LDA+SOC gives an isolated sheet of PtSSe (ε_biax = -2% in plane) (remark: doubtful) a conduction band minimum below the vacuum level of 5.00 eV. DFT (PBE) predicts that Mg₂ZnO₃ in C2/m (biaxially strained by -0.75% in the (001) plane) has an orientationally averaged effective hole mass (harmonic average) of 1.984 mₑ, an E(ε) − E(0) of 1.308 meV/atom and an avg. in-plane stress (+ = tension) of -2.607 GPa. Measurements on Mg2Sn (Fm-3m) find a highest zone-centre phonon of 221 cm⁻¹ (antifluorite, ceramic, 300 K, Raman spectroscopy). r2SCAN meta-GGA predicts that antifluorite Mg₂Sn in Fm3̄m (remark: without LO-TO splitting) has a top zone-centre optical mode of 224 cm^-1. LDA (VWN) gives Hf₄TiN₅ in C2/m (shear strain of +4.5% between the [010] and [001] directions) a D(E) averaged from about 0.2 eV below to about 0.2 eV above EF of 0.350 states/eV per atom. DFT (PBEsol) gives BiFeO3 in R3m (remark: doubtful) an orientationally averaged effective hole mass (harmonic average) of 1.261 mₑ. DFT-LDA predicts that BiTeF in P6₃mc has a mean atomic volume of 26.0 Å3/atom. SevenNet-l3i5 (machine-learned potential) gives Zr₄CoPt₃Si₄ in Pm an incompressibility of 178 GPa. Experiment gives unstrained GaS (P63/mmc) a volume of 21.57 Å³/atom (diffraction). CHGNet 0.3.0+D3(BJ) (machine-learned potential) gives GaS in P-6m2 (+3% biaxial strain in the (0001) plane) a mean atomic volume of 21.6 Å3/atom. PET-OMat-S (machine-learned potential) gives KIn2CP in P4mm a mean atomic volume of 26.3 Å3/atom. MACE-MPA-0 (machine-learned potential) predicts that AuCuSn₈ in C222 (uniaxial [100] strain of +2%) has a mean atomic volume of 25.6 Å3/atom. r2SCAN meta-GGA gives a sheet of ScSbSeTe2 (remark: doubtful) an ionization potential of 6.09 eV. DFT (PBEsol) gives In₂SbBi in R3m (biaxially strained by -1.6% in the (0001) plane) a mean atomic volume of 35.5 Å3/atom.